Computed values

Crystal	Space group	Case	lab value	Theory	Result
GeC3	No. 115	-	-	DFT-r2SCAN	calculated largest gap near EF 1.546 eV; calculated occupied-unoccupied gap 1.546 eV
Cs2Na2TeS	P4mm	Sb substituting for S, 1 in 4	-	HSE06@PBE	calculated largest gap near EF 1.175 eV; calculated occupied-unoccupied gap 0.785 eV; M_tot per cell 1 μB; maximum site-projected spin moment 0.247 μB
Al2PAs	No. 160	Cd atom occupying an Al lattice site (Cd_Al) (next to 3 As and 1 P), 1 in 14	-	DFT-PBE	calculated largest gap near EF 1.223 eV; calculated occupied-unoccupied gap 0.000 eV
BaAg2O2	No. 141	neutral Ag self-interstitial (Ag_i), 30-atom cell	-	r2SCAN+rVV10	calculated largest gap near EF 1.308 eV; calculated occupied-unoccupied gap 0.000 eV
SnTi2O6	C2	neutral H interstitial, 36-atom cell	-	DFT-HSE06	calculated largest gap near EF 2.881 eV; calculated occupied-unoccupied gap 1.605 eV; M_tot per cell 1 μB; maximum site-projected spin moment 0.130 μB
Al5As4Sb	No. 119	neutral vacancy on the As sublattice (V_As) (site 2 of 2), 30-atom cell	-	DFT-PBEsol	calculated largest gap near EF 0.362 eV; calculated occupied-unoccupied gap 0.000 eV
Mg3Zn2O5	R-3m	-	-	DFT-PBE	calculated largest gap near EF 2.228 eV; calculated occupied-unoccupied gap 2.228 eV
InGa4As5	No. 8	-	Ga0.8In0.2As (alloy, F-43m): band gap = 1.13 eV (film, 300 K, direct, epitaxial single crystal on (100) GaAs, n = 1e17 to 1e18 cm-3, electroreflectance)	DFT-HSE06	calculated largest gap near EF 0.458 eV; calculated occupied-unoccupied gap 0.458 eV
Al2TeSe	No. 186	-	-	rev-vdW-DF2	calculated largest gap near EF 0.926 eV; calculated occupied-unoccupied gap 0.926 eV
WMoSe4	No. 51	-	Mo0.5W0.5Se2 (monolayer, P63/mmc): optical gap = 1.57 eV (monolayer, 300 K, photoluminescence)	rVV10	calculated largest gap near EF 0.815 eV; calculated occupied-unoccupied gap 0.815 eV
MgZn4O5	R-3m	neutral O vacancy (site 1 of 3), 40-atom cell	Mg0.2Zn0.8O (wurtzite, P63mc): band gap = 3.58 eV (film, 300 K, UV-Vis transmittance and reflectance)	DFT-r2SCAN	calculated largest gap near EF 0.745 eV; calculated occupied-unoccupied gap 0.745 eV
BiCuSeO	No. 129	neutral vacancy on the O sublattice (V_O), 32-atom cell	undoped BiCuSeO (ZrSiCuAs type, P4/nmm): band gap = 0.8 eV (indirect)	DFT (LDA)	calculated largest gap near EF 0.225 eV; calculated occupied-unoccupied gap 0.225 eV